SmZnSi in P4/nmm by MACE-MPA-0 (machine-learned potential) -> volume 20.0 Å³ per atom
Cu2InGaO4 in P2/m by MACE-MPA-0 (machine-learned potential) (remark: without LO-TO splitting) -> highest zone-center phonon 626 cm⁻¹
WMoS4 in P-6m2, (0001) plane strained biaxially by +3% by PBE+D3(BJ) (remark: doubtful) -> static dielectric constant 12.8
Ga5Sb4Bi in I-4m2 by PET-OMAD-S (machine-learned potential) -> elastic constant C44 32.05 GPa
Mg2ScTa in Pmm2, (001) plane strained biaxially by +0.8% by LDA -> volume 19.5 Å³ per atom
InAl2P2As in Imm2 by HSE06@PBE -> computed smallest direct gap 1.883 eV
Rb4STe in R-3m by r2SCAN -> formation energy -1.20 eV per atom
TiCo3Al2 in P-3m1 by PBE -> volume 12.0 Å³ per atom
rhombohedral double perovskite Ba2BiTaO6, (0001) plane strained biaxially by +2% by HSE06@PBE -> computed band gap 3.60 eV; vs measured: Ba2BiTaO6 (R-3): band gap = 3.2 eV (film, 40 nm, optical absorption)
CoPdSi2 in Pmm2, in the CoNiSi2 lattice by PBEsol -> mean distance to the nearest neighbour 2.263 Å, mean distance from the Pd site to its 6 nearest neighbours 2.375 Å
Tl6Sb5Bi in P-4m2 by PET-OMAD-S (machine-learned potential) -> bulk modulus 37 GPa
CdHgSSe in P3m1 by PET-MAD-S 1.6+D3(BJ) (machine-learned potential) -> bulk modulus 54 GPa
mercuric sulfate (HgSO4) in Pmn21, in the CdSO4 lattice by PW91 -> electron effective mass 0.36 electron masses
GaInN2 in Pmc21, ordered Pm structure with 67% unlike-atom pairs by LDA -> energy relative to the P3m1 order -49.33 meV/atom
KLaTi2O6 in P4/mmm, (001) plane strained biaxially by +1% by LDA (remark: doubtful) -> electron effective mass 0.58 electron masses
CoMgCr4O8 in F-43m by PET-OMat-S (machine-learned potential) (remark: not the ground state) -> shear modulus (Hill average) 80.55 GPa, Young's modulus (Hill average) 208.3 GPa, elastic constant C11 248.2 GPa, elastic constant C12 127.3 GPa, elastic constant C44 97.66 GPa, Poisson's ratio (Hill average) 0.293
HfSe2 in Pa-3 by LDA -> volume 22.7 Å³ per atom
TeMoO6, two-dimensional structure by HSE06 -> computed band gap 0.00 eV
Fe3NiB4 in Pm by PBE -> volume 8.0 Å³ per atom
ScIrSi3 in I4mm by PBE -> lowest optical phonon at the zone centre (negative if imaginary) 90.56 cm⁻¹
zinc oxide (ZnO), (0001) plane strained biaxially by -1.6% by PBE (remark: without LO-TO splitting) -> highest zone-center phonon 561 cm⁻¹; vs measured: ZnO (P63mc): highest zone-centre phonon = 552 cm⁻¹ (the silent B1 mode, at 10 K, by inelastic neutron scattering, on a single crystal)
zincblende SiGe in F-43m, at p = 4 GPa by LDA -> lattice constant a 5.418 Å, density 4.205 g/cm³, mean distance to the nearest neighbour 2.346 Å, shortest distance from Si to its first shell of neighbours 2.346 Å, longest distance from Si to its first shell of neighbours 2.346 Å, change in volume -4.169 %
Mg2AsCl in R3m, +0.75% uniaxial strain parallel to [0001] by TASK -> computed band gap 1.97 eV
tetragonal BaTiO3 in P4mm by PBE -> computed smallest direct gap 2.361 eV; vs measured: smallest direct gap = 3.13 eV (tetragonal, single crystal, 298 K, from k^2 extrapolation, optical absorption edge)
YbScSi2 in Amm2, +1.5% biaxial strain in the (100) plane by PBEsol (remark: doubtful: the average over energy may be far from the value at the Fermi level itself, and can even change the other way) -> density of states within about 0.2 eV of the Fermi level 1.187 states/eV per atom, mean Fermi velocity 1.862 10⁵ m/s
Sr3HfTi2O9 in Cmmm by PBEsol -> hole mass (harmonic mean over directions) 1.215 m_e
LaYTi2O6 in P4/mmm by RPBE -> density of states within about 0.2 eV of the Fermi level 0.425 states/eV per atom
CsI in Fm-3m, -3% biaxial strain in the (001) plane by PET-MAD-S 1.6 (machine-learned potential) -> volume 55.3 Å³ per atom; vs measured: unstrained CsI (Pm-3m): volume = 47.62 Å³/atom (diffraction)
Mo3ReS5Se3 in P3m1, (0001) plane strained biaxially by -0.8% by PBE+D3(BJ) -> volume 17.9 Å³ per atom
LiMg14BiO16 in P4/mmm by PBEsol -> lattice constant a 8.583 Å, lattice constant c 4.317 Å, density 4.241 g/cm³, mean distance to the nearest neighbour 2.054 Å
orthorhombic tridymite (SiO2) in C2221, +2% uniaxial strain along [001] by non-SCC DFTB (tight binding) -> energy relative to the unstrained cell 0.552 meV/atom, uniaxial stress, positive in tension 0.508 GPa
Co3Cu3Sn2 in R3m by MACE-MPA-0 (machine-learned potential) -> lowest optical phonon at the zone centre (negative if imaginary) 63.06 cm⁻¹